First-principles data

Compound, Space group, System, Method, Remark, Result, experiment
TmAgTe₂, #156, -, TASK, 4f levels left out, theoretical band gap 2.1 eV, -
LiAuO₂, #47, -, r2SCAN, -, density 7.90 g/cm³; energy above competing phases 101 meV/atom; cohesive energy 3.59 eV/atom, -
FeOsF₆, #2, -, r²SCAN+rVV10, -, largest atomic moment 3.64 μB; magnetisation 0.00 T; size of the spin polarisation at Fermi level 0.0 %; lead of parallel spins over the best other order -59.7 meV per magnetic atom, -
CaAl₂S₄, #82, -, PBE, -, volume 24 Å³/atom, -
CsCr₂F₆, #19, -, r²SCAN+rVV10, -, density 4.29 g/cm³; energy above competing phases 4 meV/atom; cohesive energy 4.57 eV/atom, -
LiBC3, Pmma, -, r2SCAN, -, net magnetic moment 0.0 μB/atom, -
CsBaBr3, Cmcm, -, DD-r²SCANH with spin-orbit coupling, -, theoretical band gap 7.3 eV, -
Na₂NiO₂, #71, -, r²SCAN+rVV10, -, density 3.79 g/cm³; energy above competing phases 8 meV/atom; cohesive energy 3.98 eV/atom, -
Mn₃F₇, #2, -, r²SCAN+U, -, net magnetic moment 0.0 μB/atom, -
Cs₆In₂Pb₃Sn₄, #1, -, r2SCAN, -, formation energy -0.3 eV/atom, -
KSc(SO₄)₂, #147, -, an optimally tuned hybrid, -, theoretical band gap 9.3 eV, -
Co₄Ta₅Te₆, #164, -, r²SCAN+rVV10, the magnetic order is undecided, net magnetic moment 0.1 μB/atom, -
RaMn₂As₂, #139, -, r²SCAN+rVV10, -, theoretical band gap 0.7 eV, -
Ba2ZnCl6, P21/c, -, HSE06, -, theoretical least direct gap 6.07 eV, -
ZrBeB, #187, nonmagnetic calculation, r2SCAN, -, bulk modulus 175 GPa, -
Mg7Rh, Im-3m, -, r2SCAN, -, formation energy -0.1 eV/atom, -
U₃P₃S, #11, -, r2SCAN, -, density 9.09 g/cm³; energy above competing phases 61 meV/atom; cohesive energy 5.56 eV/atom; states at Fermi level 0.63 per eV per atom, -
Ca2CdP2, Cmc21, -, r2SCAN, -, density 3.56 g/cm³; energy above competing phases -51 meV/atom; cohesive energy 3.49 eV/atom, -
Ac₃BiTe₆, #167, -, r²SCAN+rVV10, -, volume 36 Å³/atom, -
Tl₃BaCl₅, #139, -, r²SCAN+rVV10, -, theoretical band gap 3.4 eV, -
BPH₂F₆, #1, -, HSE06, -, theoretical band gap 9.4 eV, -
NaMgN, P4/nmm, -, r2SCAN, -, net magnetic moment 0.0 μB/atom, -
Cs₂LiCeBr₆, #225, -, r²SCAN+U, -, shear modulus 9 GPa; Young's modulus 24 GPa, -
Mn₁₁SiO₂₄, #3, -, r²SCAN+U, -, density 5.21 g/cm³; energy above competing phases 37 meV/atom, -
DyPd₂Ga, #62, -, PBE, -, bulk modulus 109 GPa, -
FeSb₂O₆, #71, -, r²SCAN+U, -, volume 12 Å³/atom, -
Ac₄Cu₃IrO₁₂, #2, -, r2SCAN, -, net magnetic moment 0.1 μB/atom, -
TiTa₄As₃P₂, #194, -, r2SCAN, -, volume 17 Å³/atom, -
Fe₂O(AsO₄), #15, -, r²SCAN+U, -, largest atomic moment 3.95 μB; magnetisation 0.00 T, -
NaCuOF, #47, -, r2SCAN, -, formation energy -1.5 eV/atom, -
TlBa₂BiTe₄, #12, -, HSE06, -, theoretical least direct gap 1.45 eV, -
cubic quadruple perovskite CaMn₇O₁₂, -, -, r²SCAN+U, -, volume 10 Å³/atom, CaMn7O12 (R-3): volume = 9.98 Å³/atom (diffraction)